Computed values

We ran TASK on Al₃As₂P in P3m1, trigonal and found that its theoretical smallest direct gap is 3.540 eV.
We ran HSE06 on CuAgSb in F4̄3m, cubic and found that its density of electronic states g(E) within roughly 0.2 eV on either side of the Fermi level is 0.286 states/eV per atom and its Fermi velocity averaged over the Fermi surface is 11.88 10⁵ m/s.
We ran rev-vdW-DF2 on Zr₄O in Pm3̄m, cubic (remark: without LO-TO splitting) and found that its highest phonon wavenumber at q = 0 (without LO–TO splitting) is 459 1/cm.
When NbAsP in C2/m, monoclinic is calculated with PET-OMAD-S (machine-learned potential) (remark: without LO-TO splitting), the highest phonon wavenumber at q = 0 (without LO–TO splitting) is 359 1/cm.
We ran r²SCAN on IrRuBaGe₂ in I4̄m2, tetragonal and found that its intrinsic resistivity at 300 K is 24.4 μΩ cm.
We ran LDA on InCuMgTe₂S in Cm, monoclinic and found that its volume per atom is 27.1 Å³/atom.
We ran r²SCAN+rVV10 on Zr4V3CrGe4 in C2/m and found that its theoretical bandgap is 0.00 eV.
When calcium magnesium silicide (CaMgSi) in P6₃mc, hexagonal is calculated with GGA-PBEsol, the frequency of the lowest Γ-point optical mode (negative values denote imaginary frequencies) is 140.9 1/cm.
When Li6Ag2B in Fm-3m (on the lattice of Pd6Ag2B) is calculated with BEEF-vdW, the density of electronic states g(E) within roughly 0.2 eV on either side of the Fermi level is 0.415 states/eV per atom.
We ran r²SCAN on Zn₆Te₅O in Pm, monoclinic and found that its Te-site bond length averaged over the 4 nearest neighbours is 2.638 Å.
When Ga₂Zn₂CaN₄ in Cm, monoclinic is calculated with r²SCAN, the ε(0) is 20.4.
We ran OFR2 on Ti₂N₂O in Cmc2₁, orthorhombic and found that its volume per atom is 16.3 Å³/atom.
When nickel(II) telluride (NiTe) in R3̄m, rhombohedral is calculated with rVV10, the volume per atom is 22.2 Å³/atom. When NiTe (P63/mmc) is measured, the volume is 18.15 Å³/atom (diffraction).
We ran GGA-PBEsol on Ti₆O in P3̄1m, trigonal (+2% uniaxial strain along [11-20]) and found that its density of electronic states g(E) within roughly 0.2 eV on either side of the Fermi level is 0.779 states/eV per atom, its strain energy per atom is 2.935 meV atom⁻¹ and its uniaxial stress σ (positive in tension) is 3.176 GPa.
We ran r²SCAN on AgCuCdGeSe3S in P1 (remark: doubtful: the gap is so narrow that the bands may be inverted) and found that its directionally averaged hole effective mass (harmonic mean) is 0.185 m0.
When Al₄PAs₂Sb in R3m, rhombohedral is calculated with GGA-PBEsol (remark: doubtful), the ε(0) is 11.9.